cotunnite SrF₂ by an estimate of Ce³⁺'s light (PBEsol ΔSCF and a learned potential's force constants) => Ce(III) luminescence Stokes shift (est.) 0.57 eV, estimated FWHM of each of the two Ce³⁺ emission bands at 300 K 296 meV
InIBr₂ [C2/m] by HSEsol => calculated energy gap 3.22 eV